LaCoAl4 (Pmma): theory against experiment

Volume. Measurements give 18.40 Å³/atom (diffraction). Calculations give 18.23 Å³/atom with MACE-MPA-0 (machine-learned potential), 18.26 Å³/atom with PET-OMat-S (machine-learned potential), 18.37 Å³/atom with CHGNet 0.3.0 (machine-learned potential), 18.27 Å³/atom with PBE, 17.72 Å³/atom with PBEsol and 18.09 Å³/atom with r²SCAN.

Density. Experiment gives 4.61 g/cm³ (orthorhombic). Calculations give 4.63 g/cm³ with PBE, 4.68 g/cm³ with r²SCAN and 4.775 g/cm³ with PBEsol.